First-principles data

r²SCAN+rVV10 predicts that AlPSe4 (space group C2/c) (remark: without LO-TO splitting) has a highest phonon wavenumber at q = 0 (without LO–TO splitting) of 480 1/cm.

r²SCAN+U+rVV10 gives CdCl2-type NiI2 (space group R-3m) (remark: without LO-TO splitting) a highest phonon wavenumber at q = 0 (without LO–TO splitting) of 183 1/cm.

r²SCAN+rVV10 predicts that C<sub>6</sub>H<sub>6</sub>CuN<sub>2</sub>O<sub>4</sub> (space group C2/c, #15) (remark: without LO-TO splitting) has a highest phonon wavenumber at q = 0 (without LO–TO splitting) of 3226 1/cm.

r²SCAN+U predicts that Mo<sub>2</sub>Y<sub>5</sub>O<sub>12</sub> (space group Pmn2<sub>1</sub>, #31) (remark: without LO-TO splitting) has a highest phonon wavenumber at q = 0 (without LO–TO splitting) of 790 1/cm.

r²SCAN+rVV10 predicts that CuLaBaTe<sub>3</sub> (space group Pnma, #62) (remark: without LO-TO splitting) has a highest phonon wavenumber at q = 0 (without LO–TO splitting) of 162 1/cm.

r2SCAN gives SnCaB<sub>2</sub>S<sub>6</sub> (space group R-3, #148) (remark: without LO-TO splitting) a highest phonon wavenumber at q = 0 (without LO–TO splitting) of 839 1/cm.

r2SCAN gives AuTaS2 (space group P-6m2) (remark: without LO-TO splitting) a highest phonon wavenumber at q = 0 (without LO–TO splitting) of 460 1/cm.

r²SCAN+U gives h-MnLiBO<sub>3</sub> (remark: without LO-TO splitting) a highest phonon wavenumber at q = 0 (without LO–TO splitting) of 1341 1/cm.

r2SCAN gives orthorhombic Mo<sub>3</sub>Y<sub>2</sub>O<sub>12</sub> (space group Pbcn, #60) (remark: without LO-TO splitting) a highest phonon wavenumber at q = 0 (without LO–TO splitting) of 992 1/cm.

r²SCAN+rVV10 gives HgRb<sub>6</sub>Se<sub>4</sub> (space group P6<sub>3</sub>mc, #186) (remark: without LO-TO splitting) a highest phonon wavenumber at q = 0 (without LO–TO splitting) of 153 1/cm.

r2SCAN predicts that SnSi<sub>2</sub>O<sub>6</sub> (space group C2/c, #15) (remark: without LO-TO splitting) has a highest phonon wavenumber at q = 0 (without LO–TO splitting) of 1121 1/cm.

r2SCAN predicts that trigonal Al1 In1 O6 W1 (space group P3̄1c, No. 163) (remark: without LO-TO splitting) has a highest phonon wavenumber at q = 0 (without LO–TO splitting) of 828 1/cm.

When MgO (rocksalt, Fm-3m) is measured, the highest zone-centre phonon is 396 cm⁻¹ (single crystal, 300 K, infrared spectroscopic ellipsometry). r2SCAN predicts that wurtzite MgO (remark: without LO-TO splitting) has a highest phonon wavenumber at q = 0 (without LO–TO splitting) of 539 1/cm.

r²SCAN+U gives monoclinic FeNa<sub>3</sub>F<sub>6</sub> (remark: without LO-TO splitting) a highest phonon wavenumber at q = 0 (without LO–TO splitting) of 524 1/cm.

r²SCAN+U predicts that FeCa<sub>2</sub>TeO<sub>6</sub> (space group P-1, #2) (remark: without LO-TO splitting) has a highest phonon wavenumber at q = 0 (without LO–TO splitting) of 717 1/cm.

r²SCAN+U gives Rb2KMoF6 (space group Fm-3m) (remark: has imaginary modes; without LO-TO splitting) a highest phonon wavenumber at q = 0 (without LO–TO splitting) of 546 1/cm.

r²SCAN+U gives NaTlNiF6 (space group P-31c) (remark: without LO-TO splitting) a highest phonon wavenumber at q = 0 (without LO–TO splitting) of 441 1/cm.

r²SCAN+U gives triclinic Ba1 Co2 O5 Y1 (space group P1, No. 1) (remark: without LO-TO splitting) a highest phonon wavenumber at q = 0 (without LO–TO splitting) of 692 1/cm.

r2SCAN gives Na2CoSe2 (space group Ibam) (remark: without LO-TO splitting) a highest phonon wavenumber at q = 0 (without LO–TO splitting) of 247 1/cm.

r2SCAN predicts that FeMnB<sub>2</sub> (space group Amm2, #38) (remark: without LO-TO splitting) has a highest phonon wavenumber at q = 0 (without LO–TO splitting) of 792 1/cm.

r2SCAN gives CuZn2F6 (space group P42/mnm) (remark: without LO-TO splitting) a highest phonon wavenumber at q = 0 (without LO–TO splitting) of 532 1/cm.

r2SCAN gives AgInF5 (space group Immm) (remark: has imaginary modes; without LO-TO splitting) a highest phonon wavenumber at q = 0 (without LO–TO splitting) of 607 1/cm.

r²SCAN+rVV10 gives MgSrBaSbP (space group Cmc2<sub>1</sub>, #36) (remark: without LO-TO splitting) a highest phonon wavenumber at q = 0 (without LO–TO splitting) of 281 1/cm.

r²SCAN+rVV10 gives IOF<sub>3</sub> (space group P2<sub>1</sub>2<sub>1</sub>2<sub>1</sub>, #19) (remark: without LO-TO splitting) a highest phonon wavenumber at q = 0 (without LO–TO splitting) of 824 1/cm.